{"formula": "PtGeS", "sg": "P213", "xc": "hybrid DFT (HSE06)", "cell volume per atom [Å3/atom]": 16.9}
{"formula": "InCa2N", "sg": "Cmcm, #63", "xc": "DFT (r2SCAN)", "cell volume per atom [Å3/atom]": 21.9, "experiment": "volume 22.16 Å³/atom (diffraction)"}
{"formula": "α-Al4SiC4", "xc": "DFT (r2SCAN)", "cell volume per atom [Å3/atom]": 11.2, "experiment": "volume 11.20 Å³/atom (298 K, diffraction)"}
{"formula": "SnTiHf", "sg": "P6_3/mmc, #194", "xc": "DFT (r2SCAN)", "cell volume per atom [Å3/atom]": 19.6}